DFT results

| compound | symmetry | system | theory | remark | highest optical phonon frequency at Γ [1/cm] | experiment |
|---|---|---|---|---|---|---|
| InTe | Fm-3m | - | PBE+D3 | without LO-TO splitting | 78 | - |
| AlSb | R-3m | external pressure of 2 GPa | DFT (PBEsol) | without LO-TO splitting | 205 | AlSb (F-43m) at ambient pressure: highest zone-centre phonon = 319 cm⁻¹ (infrared reststrahlen reflectivity) |
| ordered AlP<sub>0.75</sub>As<sub>0.25</sub> | Amm2 | - | DFT (PBE) | without LO-TO splitting | 418 | - |
| rhombohedral Bi<sub>2</sub>Se<sub>3</sub> | R-3m | external pressure of 6 GPa | optB88-vdW | without LO-TO splitting | 193 | Bi2Se3 (R-3m) at ambient pressure: highest zone-centre phonon = 173 cm⁻¹ (Raman) |